Computed values

chalcopyrite CuBSe2 (+1% (001) biaxial strain) was studied in rVV10, where its energy relative to the unstrained cell equals 1.286 meV/atom and its mean in-plane stress, positive in tension equals 1.166 GPa.

MgHgSiGeP4 (space group I-4) was studied in PBEsol, where its transverse speed of sound in a polycrystal equals 2.849 km/s and its elastic Debye temperature equals 341.4 K.

Within PBEsol, Ti3Ir2Ga3 (space group P-62m) is found to have a formation energy of -0.67 eV per atom.

FeIr2Rh (space group I-4m2) was studied in r²SCAN, where its lattice constant a equals 3.801 Å, its lattice constant c equals 7.566 Å, its density equals 16.50 g/cm³, its mean distance to the nearest neighbour equals 2.681 Å, its shortest distance from Rh to its first shell of neighbours equals 2.681 Å and its longest distance from Rh to its first shell of neighbours equals 2.688 Å.

Sb3AlNAs3 (space group Cm) (+1.5% biaxial strain in the (001) plane) was studied in r²SCAN (remark: doubtful: it relaxed to a cell whose proportions differ from the given one's by over 8%; without LO-TO splitting), where its highest zone-center phonon frequency equals 690 cm⁻¹.

Within r²SCAN+D3(BJ), HfZrSn2S8 (space group C2/m) is found to have a volume of 23.0 Å³ per atom.

ScZn3AlO6 (space group R3m) was studied in PBEsol, where its birefringence (extraordinary less ordinary index) equals -0.040.

ZnZr2N (space group R3m) was studied in PET-OMat-S (machine-learned potential) (remark: without LO-TO splitting), where its highest zone-center phonon frequency equals 513 cm⁻¹.

Mg2CdSe2Te (space group Cmc21) was studied in HSE06, where its formation energy equals -1.10 eV per atom.

Within HSE06, Ag2CrInO4 (space group C2/m) (remark: not the ground state) is found to have a formation energy of -1.28 eV per atom.

Within rev-vdW-DF2, Mo2IrSi3 (space group P4/mmm) is found to have a formation energy of -0.23 eV per atom.

Within HISS+SOC, Sb6S3Se2Te4 (space group Cm) is found to have a calculated smallest direct gap of 0.403 eV.

La2GaSi2 (space group Immm) was studied in LDA, where its volume equals 22.5 Å³ per atom.

Within PBEsol, KInSe (space group Cmcm) is found to have a lattice constant a of 3.993 Å, a lattice constant b of 17.70 Å, a lattice constant c of 5.229 Å, a density of 4.185 g/cm³ and a mean distance to the nearest neighbour of 2.930 Å.

Within LDA, La2Bi (space group I4/mmm) is found to have a density of states within about 0.2 eV of the Fermi level of 1.437 states/eV per atom.

AuAl3As2Se2 (space group P-4m2) was studied in r²SCAN (remark: without LO-TO splitting), where its highest zone-center phonon frequency equals 396 cm⁻¹.

Within r²SCAN, ordered Si0.25Ge0.75O2 (space group P-4) ((001) plane strained biaxially by +2.4%, remaining dimensions unchanged) (remark: without LO-TO splitting) is found to have a highest zone-center phonon frequency of 1049 cm⁻¹.

Within PBEsol, B3As2Sb (space group Imm2) (+2.4% biaxial strain in the (010) plane) (remark: without LO-TO splitting) is found to have a highest zone-center phonon frequency of 661 cm⁻¹.

Within TM, Sr3Hf2PbO9 (space group P-3m1) is found to have a volume of 14.3 Å³ per atom.

Within PBEsol, AgZnPO4 (space group I-4) (+0.8% (001) biaxial strain) is found to have a lowest optical phonon at the zone centre (negative if imaginary) of 68.69 cm⁻¹, a mean electronic relative permittivity of 3.158, a long-wavelength refractive index (mean over directions) of 1.777 and a birefringence (extraordinary less ordinary index) of -0.018.

LaZnGa2 (space group R-3m) was studied in r²SCAN, where its density of states within about 0.2 eV of the Fermi level equals 0.336 states/eV per atom and its mean Fermi velocity equals 6.281 10⁵ m/s.

Experiment gives CaNb2O6 (Pbcn) a volume of 12.41 Å³/atom (diffraction). CaNb2O6 (space group C2/m) was studied in vdW-DF-C09, where its volume equals 13.6 Å³ per atom.

In2BNSb2 (space group Cm) was studied in LDA, where its formation energy equals 0.01 eV per atom.

Ga2S5 (space group I4/m) was studied in PBEsol, where its bulk modulus equals 30 GPa.